Computed values

DFT (LDA) gives ZnN<sub>2</sub>H<sub>4</sub>Te in P2<sub>1</sub>, No. 4 a volume of 12.1 Å³/atom. In the lab, ZnN2H4Te (P21) shows a volume of 13.15 Å³/atom (293 K, diffraction).
PET-OMat-S (machine-learned potential) gives CoAu<sub>2</sub>Ag in C2/m, No. 12 (+1.6% axial strain in the [100] direction) a volume of 16.5 Å³/atom.
MACE-MPA-0 (machine-learned potential) gives ordered Pd<sub>2</sub>Ge<sub>0.5</sub>Si<sub>0.5</sub> in Pmmn, No. 59 (at p = 6 GPa) a volume of 14.4 Å³/atom.
DFT (PBEsol) gives Ga5AlAs5Bi in P3m1 a volume of 24.1 Å³/atom.
SevenNet-l3i5+D3(BJ) (machine-learned potential) gives Zr<sub>2</sub>SiN<sub>4</sub> in Pm, No. 6 (remark: doubtful: it relaxed to a cell whose proportions differ from the given one's by over 8%) a volume of 14.3 Å³/atom.
PET-OMAD-S (machine-learned potential) predicts that LiNbO3-type ZnTiO3 in R3c (+1.5% uniaxial strain along [1-100]) has a volume of 10.2 Å³/atom.
SCAN predicts that La2S2Te in I4/mmm (at 2 GPa) has a volume of 29.1 Å³/atom.
rigid-ion Morse (force field) gives ordered Mg<sub>0.5</sub>Zn<sub>0.5</sub>O in P-4m2, No. 115 (biaxial ε<sub>∥</sub> = -1.2%, (100) plane) a volume of 11.7 Å³/atom.
Tersoff (force field) predicts that GeSi3 in P-4m2 (-4.5% biaxial strain in the (001) plane) has a volume of 19.7 Å³/atom.
DFT (PBEsol) predicts that FeAgSi<sub>2</sub> in Pmn2<sub>1</sub>, No. 31 (at p = 6 GPa) has a volume of 13.3 Å³/atom.
DFT (PBE) predicts that full-Heusler Co<sub>2</sub>FeAl has a volume of 11.6 Å³/atom.
r2SCAN+D3(BJ) gives Mg<sub>2</sub>CdSn<sub>5</sub>O<sub>8</sub> in Pm, No. 6 (at p = 6 GPa) a volume of 15.1 Å³/atom.